[BEEF-vdW] CoO in P63mc, (10-10) surface, 14.9 Å film (remark: not the ground state): magnetic moment = 0.94 Bohr magnetons per atom
[MS2] monoclinic Cs2BaCdHgS4 in Cm (remark: doubtful: it includes the strain energy of another functional's geometry): formation energy from the elements = -1.19 eV/atom
[DFT-r2SCAN] rhombohedral Ta3V3Si2 in R32: V/N = 14.7 A^3/atom
[HISS] tetragonal PtNi2Cu5 in I4/mmm, (1 0 0) surface plane, 3.6 Å thick film: magnetic moment = 0.25 Bohr magnetons per atom
[HSE12s] KLiCrO4 in I-4: computed energy band gap = 4.83 eV
[DFT-HSE06] Ru3CuAl6 in Amm2, (010) surface, 8.7 Å film: computed energy band gap = 0.00 eV
[DFT-HSE06] tetragonal Hf3TaRh2 in P4/mmm (remark: doubtful: it includes the strain energy of another functional's geometry): formation energy from the elements = -0.68 eV/atom
[DFT-HSE06] monoclinic Li2In2STe3 in C2, tin substitutional on indium, site fraction 1/8: computed largest energy gap near the Fermi level = 1.032 eV, computed E_LUMO − E_HOMO = 0.000 eV
[DFT-PBEsol] tetragonal Ru2Al3 in I4/mmm, nickel substitutional on aluminum (next to 9 Al and 5 Ru), site fraction 1/27: substitution energy E_sub = 1.56 eV
[HISS] tetragonal Rh8Pd in I4/mmm, neutral rhodium vacancy (next to 1 Pd and 11 Rh), calculated in a cell of 27 atoms: density of states N(E) averaged over approximately EF ± 0.4 eV = 0.838 states/eV per atom
[MS0] AgInHfS3 in Cmcm, (110) surface, 7.0 Å film: E_vac − E_CBM = 4.03 eV
[DFT-HSE06] monoclinic Ca2PtAu in P2_1/m, (1 0 0) surface plane, 10.8 Å thick film (remark: doubtful: it includes the strain energy of another functional's geometry): E_surf = 0.56 J m-2
[DFT-r2SCAN] monoclinic AgBi2S3F in P2_1/m, (0 1 0) surface plane, 5.9 Å thick film: E_vac − E_CBM = 4.14 eV
[rMS-RPBEl] hexagonal HfPtAl in P-62m, palladium substitutional on platinum (next to 3 Al and 6 Hf), site fraction 1/9: density of states N(E) averaged over approximately EF ± 0.4 eV = 0.350 states/eV per atom
[DFT-PBEsol] tetragonal CaPd2SiP in I4mm, (1 0 0) surface plane, 4.1 Å thick film: E_surf = 1.21 J m-2
[N12-SX] tetragonal CdS in P4_2/mnm, (1 1 0) surface plane, 12.5 Å thick film: computed energy band gap = 0.19 eV [expt.: bulk CdS (P63mc): band gap 2.4 eV (bulk)]
[DFT-r2SCAN] hexagonal Mg3RhPd2Ga3 in P-62m, neutral rhodium-on-magnesium antisite defect, supercell size: 27 atoms, reference: pure elements: formation energy = 0.25 eV
[DFT (LDA)] Pt2In3 in P-3m1: density of states N(E) averaged over approximately EF ± 0.4 eV = 0.255 states/eV per atom
[DFT-HSE06] tetragonal Mg4Cu5Zn in P4/mmm, (1 1 0) surface plane, 4.4 Å thick film (remark: doubtful: it includes the strain energy of another functional's geometry): E_surf = 0.95 J m-2
[DFT-HSE06] tetragonal Fr2MnCl4 in I4/mmm: length of lattice vector a = 5.226 angstrom, lattice constant c = 17.33 angstrom
[HSE06+D3] SbSeBr in P3m1: length of lattice vector a = 4.016 angstrom, lattice constant c = 6.498 angstrom, mass density = 5.134 g/cm³, mean nearest-neighbour distance = 2.839 angstrom, mean separation ⟨d⟩ between selenium and its 3 closest neighbors = 2.765 angstrom [expt.: SbSeBr (Pnma): density 5.57 g/cm³ (298 K, X-ray)]
[DFT-r2SCAN] monoclinic Y6CuSe3S2 in C2/m, carbon substitutional on sulfur, site fraction 1/8: length of lattice vector a = 6.920 angstrom, unit cell dimension b = 11.99 angstrom, lattice constant c = 6.997 angstrom, ⟨d⟩ from the doped site to its 6 NNs = 2.561 angstrom, lattice volume change on a per-atom basis = -0.966 %
[DFT-HSE06] Sc3RuGa3Ge2 in P31m, neutral Sc interstitial, 54-atom cell, from the pure elements (remark: doubtful: it includes the strain energy of another functional's geometry): formation energy = 3.14 eV
[r2SCAN+D3(BJ)] monoclinic TiMoSe4 in C2/m, atomically thin sheet, 1 ML: mean nearest-neighbour distance = 2.532 angstrom, thickness excluding van der Waals radii = 3.301 angstrom, length of lattice vector a = 3.363 angstrom, unit cell dimension b = 5.909 angstrom
[DFT-HSE06] rhombohedral Ni6ZnGa8 in R-3 (remark: doubtful: it includes the strain energy of another functional's geometry): formation energy from the elements = -0.44 eV/atom
[optPBE-vdW] tetragonal Sc2NbSi2 in P4/mbm, (1 0 0) surface plane, 13.7 Å thick film (remark: doubtful: it includes the strain energy of another functional's geometry): E_surf = 2.20 J m-2
[DFT-PBEsol] Ag2Nb3Se6Te in Amm2, (010) surface, 10.2 Å film (remark: doubtful): density of states N(E) averaged over approximately EF ± 0.2 eV = 0.289 states/eV per atom
[HISS] orthorhombic RuIrCo3 in Imm2, (0 1 0) surface plane, 3.5 Å thick film (remark: doubtful: it includes the strain energy of another functional's geometry): E_surf = 1.60 J m-2
[DFT-HSE06] scheelite-type YVO4, lithium substitutional on vanadium, site fraction 1/8: computed largest energy gap near the Fermi level = 2.807 eV, computed E_LUMO − E_HOMO = 2.807 eV, net spin magnetic moment per cell = 4 Bohr magnetons, largest single-site spin moment (m_max) = 0.802 Bohr magnetons [expt.: undoped YVO4 (zircon, I41/amd): band gap 3.8 eV (single crystal, optical absorption and reflectance)]
[PET-OMat-S (machine-learned potential)] hexagonal Ti4AuC2Sb in P-6m2: c44 = 59.19 GPa, Hill-averaged Poisson ratio = 0.302, aggregate compressional wave velocity VP = 5.444 km s⁻¹, shear sound speed (polycrystalline) = 2.897 km s⁻¹, elastic Debye temperature θD = 394.5 K
[DFT-HSE06] hexagonal FePt3 in P6_3/mmc, neutral iron vacancy, 24-atom simulation cell, Pt-rich chemical potentials (remark: doubtful: it includes the strain energy of another functional's geometry): formation energy = 1.15 eV
[DFT-PBEsol] triclinic RhCo5Ni4 in P1, palladium substitutional on nickel (site 2 of 4), site fraction 1/12: density of states N(E) averaged over approximately EF ± 0.4 eV = 1.215 states/eV per atom, spin polarization near the Fermi level = -51.32 %, net spin magnetic moment per cell = 34.76 Bohr magnetons, largest single-site spin moment (m_max) = 1.765 Bohr magnetons